DFT results

B2 iron rhodium; r²SCAN; volume: 13.4 Å³/atom; vs experimental value: volume = 13.41 Å³/atom (diffraction)
Sc2AlB2 (P-6m2), (11-20) surface; r²SCAN; surface energy: 1.60 J/m2
CaZnO2 (Pnma); r2SCAN, without spin-orbit coupling, over all directions; mean electron effective mass: 0.38 m_e
MnV(P2O7)2 (P1); r2SCAN+U; bulk modulus: 59 GPa
LaAsP4 (P21/m); r2SCAN+rVV10; shear modulus: 30 GPa; Young's modulus: 77 GPa
La5Pd5Cu2 (C2/m); r²SCAN; density: 7.97 g/cm³; energy above competing phases: 41 meV/atom; cohesive energy: 4.67 eV/atom; states at Fermi level: 0.61 per eV per atom
BeP2 (beryllium diphosphide) (I41/amd), (1 1 2) slab; r2SCAN+rVV10; ionization energy: 5.25 eV
Sr5Ge3 (I4/mcm); r²SCAN; net magnetic moment: 0.00 μB/atom
Na3AlAs2 (Ibam); r2SCAN+rVV10; volume: 23.6 Å³/atom
Sr5Ta2O10 (P21); r2SCANh; formation energy: -3.20 eV/atom
TiV2Mo3B4 (Amm2); r2SCAN with the coupling to phonons; Sommerfeld coefficient γ in r2SCAN, with any correction for spin-orbit coupling: 8.23 mJ/(mol K²)
BaZnO2 (barium zinc oxide) (P3121); full matrix elements in PBEsol, on HSE06's bands; electron mobility from full matrix elements: 65 cm²/(V s)